Computed values

Formula  Symmetry  System  Method  Volume [Å³ per atom]  expt.
InYN2  P4/mmm  under uniaxial strain of -2% in the [110] direction  PET-MAD-S 1.6 (machine-learned potential)  14  -
NbW4  R-3m  -  GGA-PBEsol  16  -
Ti3VSi4  Pm  at 15 GPa  PET-OMat-S (machine-learned potential)  13  -
RuCo3  P-6m2  -  SevenNet-0 (machine-learned potential)  12  -
PbSiN2  P3m1  under biaxial strain of -1% in the (0001) plane  r2SCAN+rVV10  15  -
InGa2BP4  P3m1  -  GFN1-xTB (tight binding)  21  -
Si4Ge3Sn  Pm  +1.5% biaxial strain in the (100) plane  GGA-PBE  24  -
Hf2ScKO6  Amm2  at a pressure of 15 GPa  PET-MAD-S 1.6 (machine-learned potential)  13  -
4H-SiC  P63mc  -0.75% biaxial strain in the (0001) plane  CHGNet 0.3.0+D3(BJ) (machine-learned potential)  10  unstrained SiC (R3m): volume 10.33 Å³/atom (diffraction)
PbAl2SrO6  P4/mmm  -  r2SCAN meta-GGA  11  -
Mg3PH3  Pm-3m  -  PET-OMat-S (machine-learned potential)  16  -
In2NAs  P-4m2  -  MACE-MPA-0 (machine-learned potential)  22  -
Ta3NaO8  Pmmn  under uniaxial strain of +2.4% in the [010] direction  GGA-PBEsol  14  unstrained Ta3NaO8 (Ibam): volume 11.05 Å³/atom (diffraction)
PdCoRuSi6  I4mm  -  GGA-PBE  15  -
ZnCd2Cl6  C2/m  under biaxial strain of +1.6% in the (010) plane  PET-MAD-S 1.6+D3(BJ) (machine-learned potential)  24  -
InAlSb2  P3m1  -  PET-OMat-S+D3(BJ) (machine-learned potential)  32  -
MgFeO2  R-3m  -  PET-OMat-S (machine-learned potential)  10  -
ZnAuLa2  P4/mmm  -  GGA-PBE  27  -
MnCs3F7  P4/mbm  -  PBE+U  21  volume 19.84 Å³/atom (diffraction)
TaZrC2  P4/mmm  -  PW91  12  -
AlB3P4  Amm2  -  rVV10  19  -
In3TiN4  Pm-3m  -  GGA-PBEsol  12  -
wurtzite ZnO  P63mc  -1.6% uniaxial strain along [1-100]  Tersoff (force field)  12  unstrained ZnO (P63mc): volume 11.80 Å³/atom (diffraction)
InBAsSb  R3m  at 2 GPa  PET-OMat-S (machine-learned potential)  21  -